Calculated properties

compound  symmetry  system  functional  remark  result  expt.
Cs2AuCuO2  C2/m  (010) surface, 11.6 Å film  PBEsol  -  electron affinity 1.48 eV  -
CuAlI4  C2/m  sheet, 2 layers  PET-OMAD-S+D3(BJ) (machine-learned potential)  -  cleaving energy 0.47 J/m²  -
(112̄0) MgAl₂N₂ surface  R3̄m  9.1 Å thin film  HSE06  -  calculated energy band gap 1.49 eV  -
PdNiGe₂  Pmn2₁  -  r2SCAN+rVV10  doubtful: it includes the strain energy of another functional's geometry  ΔHf -0.32 eV atom⁻¹  -
(110) Mo₂Pt₃Pd surface  Pmm2  4.5 Å thin film  PBE  -  near-Fermi-level density of states (DOS, window half-width ≈ 0.2 eV) 0.838 states/eV per atom  -
(010) C54-TiSi₂ surface  -  4.1 Å thin film  LDA  -  surface formation energy 2.28 J/m²  -
2H-BaCoO₃  -  -  PBEsol  -  near-Fermi-level density of states (DOS, window half-width ≈ 0.4 eV) 0.438 states/eV per atom; DOS spin polarization near EF -74.98 %; largest local magnetic moment (spin contribution) 0.775 μB  ordered moment 0.53 μB (hexagonal, chains of face-sharing CoO6 octahedra, for Co, neutron powder diffraction)
VWN₂  Imm2  neutral tungsten-site vacancy (v_{W}), supercell size: 32 atoms  r2SCAN+SOC  -  near-Fermi-level density of states (DOS, window half-width ≈ 0.4 eV) 0.282 states/eV per atom  -
Co₃NiAl₄  Im3̄m  manganese replacing nickel (MnNi), 1 of 4 replaced  r2SCAN  -  near-Fermi-level density of states (DOS, window half-width ≈ 0.4 eV) 0.406 states/eV per atom; DOS spin polarization near EF 20.59 %; net spin magnetisation per cell 10.37 μB; largest local magnetic moment (spin contribution) 2.983 μB  -
WSSe  Cm  sheet, 1 layer  PET-MAD-S 1.6+D3(BJ) (machine-learned potential)  -  ΔHf -0.73 eV atom⁻¹  -
Ga₄TeSe₂S  P3m1  iodine replacing tellurium (ITe), 1 of 4 replaced  PBE+D3(BJ)  -  ΔE_sub 0.33 eV  -
MoVS₄  P6̄m2  neutral antisite vanadium on the molybdenum sublattice, supercell size: 24 atoms  rev-vdW-DF2  -  average outward relaxation of the first-neighbor shell around the defect -0.052 Å; greatest distance moved by any host atom 0.052 Å  -
rhombohedral CrBr₃  -  nanosheet, 1 monolayer  LDA  -  VBM depth below vacuum 6.29 eV  -
(001) Cu₃Al₂ surface  C2/m  5.2 Å thin film  LDA  doubtful: it includes the strain energy of another functional's geometry  surface formation energy 1.72 J/m²  -
(110) Ti₂CuAl surface  Pmmm  6.9 Å thin film  LDA  -  vacuum work function 4.50 eV  -
PtCu2  P-3m1  (11-20) surface, 6.7 Å film  LDA  -  vacuum work function 5.10 eV  -